UGe2 (Cmmm): theory against experiment

Net moment. In the lab it is 0.4667 μB (saturation moment per atom, orthorhombic, ferromagnetic), 0.47 μB (saturation moment per atom, single crystal, 2 K, SQUID magnetometry) and 0.467 μB (saturation moment per atom). Calculations give 0.639 μB/atom with HSEsol, 0.641 μB/atom with HSE06, 0.734 μB/atom with TASK, 0.651 μB/atom with r²SCAN+SOC, 0.458 μB/atom with PBEsol+SOC, 0 μB/atom with r²SCAN, 0.534 μB/atom with WC, 0.535 μB/atom with GGA-PBEsol, 0.475 μB/atom with SOGGA11 and 0.457 μB/atom with LDA.

Band gap. Experiment gives 0 eV (a metal, no gap). Calculations give 0.00 eV with r²SCAN+SOC, 0.00 eV with HSEsol, 0.00 eV with SOGGA11, 0.00 eV with TASK, 0.00 eV with HSE06, 0.00 eV with GGA-PBEsol, 0.00 eV with PBEsol+SOC, 0.00 eV with r²SCAN, 0.00 eV with LDA and 0.00 eV with WC.

Formation energy. In the lab it is -20.9 kcal/mol, or -0.302 eV/atom (formation enthalpy, 298 K). Calculations give -0.239 eV/atom with GGA-PBEsol, -0.403 eV/atom with r²SCAN and -0.271 eV/atom with PET-OMat-S (machine-learned potential).